Computed values

[r2SCAN meta-GGA] Na₂Hg₂CaBi₂ in R3̄m, +2% biaxial strain in the (0001) plane: lattice strain perpendicular to the (0001) planes = -1.296 %
[r2SCAN meta-GGA] InGaSSe in Pmn2₁, +2% biaxial strain in the (001) plane: CBM effective mass = 0.42 mₑ
[PET-OMat-S (machine-learned potential)] Sc₂PdAu in P4/mmm: formation energy per atom = -0.85 eV/atom
[SCAN] GaBN₂ in P4̄m2, +2% uniaxial strain along [110] (remark: doubtful: the result may have an error that comes from the set-up or the analysis): directionally averaged hole effective mass (harmonic mean) = 0.539 mₑ
[r2SCAN+D3(BJ)] Se₂I in C2/m: formation energy per atom = -0.08 eV/atom
[GGA-PBEsol] Pb2NiF6 in P-3m1: formation energy per atom = -2.06 eV/atom
[HSE06 hybrid DFT] SrPbTeO₆ in P312: CBM effective mass = 0.43 mₑ
[r2SCAN+SOC] AgCu2Sn4 in R-3m: formation energy per atom = 0.07 eV/atom
[r2SCAN+D3(BJ)] MgSn₂P₂ in R3̄m (remark: doubtful: it includes the strain energy of another functional's geometry): formation energy per atom = -0.27 eV/atom
[GGA-PBEsol] Sc₂CuC₂ in C2/m, -3% uniaxial strain along [001]: volume per atom = 13.1 Å³/atom
[GGA-PBEsol] InGa₃Sb₃As in R3m, -1% uniaxial strain along [11-20]: energy difference ΔE with respect to the unstrained lattice = 0.731 meV per atom, axial stress under uniaxial loading (tensile positive) = -0.793 GPa
[GGA-PBEsol] Mg₂Hg₂ZnTe₅ in I4̄m2, +2% biaxial strain in the (001) plane, other dimensions held: CBM effective mass = 0.05 mₑ
[EAM (force field)] fcc Mo (remark: doubtful: the cell is unstable against strain in DFT): longitudinal wave velocity of the polycrystalline aggregate = 4.746 km s⁻¹, shear sound speed (polycrystalline) = 2.420 km s⁻¹, Debye characteristic temperature from elastic data = 311.1 K [experiment: Mo (Im-3m): longitudinal speed of sound 6.25 km/s (polycrystal, 295 K), transverse speed of sound 3.348 km/s (sample density 10.09 g/cm3); Mo (b.c.c., Im-3m): Debye temperature 377 K (298 K)]
[BEEF-vdW] Ge₆Se₅Te in C2/m, at 0.5 GPa: volume per atom = 24.9 Å³/atom
[HSE06 hybrid DFT] Cs₂CuBrCl₆ in I4/mmm, +4.5% shear strain between [001] and [100]: average nearest-neighbor distance ⟨dNN⟩ = 2.537 Å, shortest Cs nearest-neighbour distance = 3.706 Å, distance from cesium to the furthest atom in its first coordination sphere = 4.069 Å
[r2SCAN meta-GGA] CdH₂ in Pbcn: Debye characteristic temperature from elastic data = 274.9 K
[PET-MAD-S 1.6 (machine-learned potential)] Co₃Ir₂Si₅ in C2/m, +0.8% uniaxial strain along [100]: energy difference ΔE with respect to the unstrained lattice = 0.403 meV per atom, axial stress under uniaxial loading (tensile positive) = 1.363 GPa
[GGA-PBEsol] Zr₃Pd₂PtIn₃ in P6̄2m: volume per atom = 19.1 Å³/atom
[vdW-DF-cx] CH₄N₂S in P2₁2₁2 (remark: doubtful): directionally averaged hole effective mass (harmonic mean) = 1.865 mₑ
[vdW-DF-cx] TaPb₂ in Fddd (remark: doubtful: it includes the strain energy of another functional's geometry): formation energy per atom = 0.33 eV/atom
[rVV10] YPt5 in Cm (remark: doubtful: it includes the strain energy of another functional's geometry): formation energy per atom = -0.57 eV/atom
[GGA-PBEsol] Sc2Ti2BiSb in Cmcm: longitudinal wave velocity of the polycrystalline aggregate = 4.779 km s⁻¹, shear sound speed (polycrystalline) = 2.623 km s⁻¹, Debye characteristic temperature from elastic data = 316.4 K
[PET-OMat-S (machine-learned potential)] Mn3Sn2 in Pnma, -1.5% biaxial strain in the (001) plane: energy difference ΔE with respect to the unstrained lattice = 3.094 meV per atom, half-trace of the in-plane stress tensor (compression negative) = -1.917 GPa
[DFT-LDA] 4H-GeC, -1.5% uniaxial strain along [0001]: directionally averaged hole effective mass (harmonic mean) = 0.424 mₑ